Crystal & Space group & Case & experimental value & Theory & Remark & Result \\
\hline
GeSi3C3Sn & P3m1 & - & - & PBEsol & - & atomic volume 14.0 Å³/atom \\
hexagonal gallium phosphide & P63mc & fixed GaAs cell & - & r²SCAN & - & lowest optical phonon frequency at Γ (imaginary shown as negative) 86.77 cm-1 \\
orthorhombic Cu3PSb & Pmm2 & - & - & PBEsol & - & theoretical density 6.909 g/cm³; mean nearest-neighbour (NN) spacing 2.368 Å; lattice parameter a 3.128 Å; b-axis length 3.878 Å; lattice parameter c 6.804 Å; average Sb-site bond length (6 nearest neighbors) 2.655 Å \\
Nb4Se3 & R-3m & - & - & PBE & - & average DOS within approximately ±0.2 eV of the Fermi level 0.812 states/eV per atom \\
triclinic AlGaNAs & P1 & - & - & r2SCAN+rVV10 & - & calculated band gap 0.00 eV \\
orthorhombic FeAs2S4 & Pnma & at a pressure of 3 GPa & - & r²SCAN & doubtful & atomic volume 17.6 Å³/atom \\
monoclinic HfNiGe2Si2 & C2 & - & - & PBEsol & - & atomic volume 15.2 Å³/atom \\
tetragonal MnSb2O4 & P42/mbc & - & ordered moment 4.32 μB (for Mn, 5 K, neutron powder diffraction) & r²SCAN & - & largest atomic spin magnetic moment 4.520 Bohr magnetons \\
tetragonal HfZrTi2O8 & P-4m2 & - & - & PET-OMAD-S (machine-learned potential) & - & atomic volume 12.6 Å³/atom \\
monoclinic YSc2InN4 & Cm & +0.5% [100] uniaxial strain & - & PET-OMAD-S (machine-learned potential) & - & energy relative to the unstrained structure 0.282 meV per atom; uniaxial stress (tension positive) 1.467 GPa \\
orthorhombic KYCrO3 & Imm2 & - & - & PBEsol & not the ground state & atomic volume 13.2 Å³/atom \\
trigonal Hf3Nb3C4 & P3m1 & - & - & optB88-vdW & - & average DOS within approximately ±0.2 eV of the Fermi level 0.511 states/eV per atom \\
beta-FeB & Pnma & +1.6% biaxial strain in the (001) plane & unstrained FeB (Pnma): saturation moment per atom 0.56 μB (extrapolated to 0 K) & BLYP & - & magnetization M 0.57 μB/atom \\
arsenic trisulfide & - & 2D sheet & - & PBE+D4 & - & E_vac − E_CBM 3.79 eV \\
delta1-molybdenum mononitride & - & - & MoN (phase not stated): formation enthalpy -70 kJ/mol & MS2 & - & heat of formation -0.32 eV per atom \\
alpha-ditungsten carbide & P-3m1 & - & - & PET-OMAD-S (machine-learned potential) & - & atomic volume 12.4 Å³/atom \\
Li2CdMn3O8 & R-3m & +3% biaxial strain in the (11-20) plane & - & r²SCAN & - & calculated band gap 1.72 eV \\
orthorhombic SnHfO4 & Cmmm & - & - & MACE-MPA-0 (machine-learned potential) & - & lowest optical phonon frequency at Γ (imaginary shown as negative) 109.7 cm-1 \\
cubic Ni3Pd & Fm-3m & at a pressure of 8 GPa & - & MEAM (force field) & - & atomic volume 11.6 Å³/atom \\
B2 AgMg & - & - & bulk modulus 66 GPa & SCAN & - & bulk modulus 78 GPa \\
monoclinic Hf5ZrN6 & C2/m & - & - & PET-OMAD-S (machine-learned potential) & without LO-TO splitting & ω_max(Γ) 567 cm-1 \\
orthorhombic ordered In0.25Sc0.75N & Pmmn & - & - & PBEsol & - & theoretical density 4.684 g/cm³; mean nearest-neighbour (NN) spacing 2.127 Å; lattice parameter a 3.718 Å; b-axis length 4.526 Å; lattice parameter c 12.88 Å; average Sc-site bond length (4 nearest neighbors) 2.163 Å \\
W2ZrS6 & P3m1 & -0.5% biaxial strain in the (0001) plane & - & LDA & doubtful & average DOS within approximately ±0.2 eV of the Fermi level 0.129 states/eV per atom \\
tetragonal Zr2HfCN2 & I4/mmm & fixed Ti2HfCN2 cell & - & SCAN & - & average DOS within approximately ±0.2 eV of the Fermi level 0.220 states/eV per atom \\
Mn2SeTe & - & sheet & - & optB88-vdW & not the ground state & average DOS within approximately ±0.2 eV of the Fermi level 0.957 states/eV per atom; spin polarization near E_F -15.51 %; largest atomic spin magnetic moment 3.374 Bohr magnetons \\
orthorhombic Ti8CN7 & Cmmm & - & - & PBEsol & - & average DOS within approximately ±0.4 eV of the Fermi level 0.388 states/eV per atom \\
PbF2 & Fm-3m & started as Aea2 & - & PBEsol & - & E − E(Pnma) -13.63 meV per atom \\
Ga4Te3Se & P3m1 & +0.75% biaxial strain in the (0001) plane & - & HSE06@PBE & - & calculated band gap 0.48 eV \\
tetragonal ZrGa3 & I4/mmm & - & volume 17.21 Å³/atom (diffraction) & MACE-MPA-0 (machine-learned potential) & - & atomic volume 17.4 Å³/atom \\
orthorhombic InGaAsP & Pmm2 & - & - & PET-OMat-S (machine-learned potential) & - & G_VRH 33.53 GPa; polycrystalline Young's modulus (Hill) 84.58 GPa \\
monoclinic ordered Ga0.5Al0.5Sb & Pm & uniaxially strained by +1.6% along [010], zero transverse strain & - & PBEsol & doubtful: the gap is so narrow that the bands may be inverted & hole eff. mass (directional harmonic avg.) 0.063 m_e \\
orthorhombic Ag2Nb3S6Te & Amm2 & (001) plane strained biaxially by +1.5% & - & r²SCAN & - & distance from silver to the furthest atom in its first coordination sphere 2.609 Å; strain along the (001) plane normal -0.848 % \\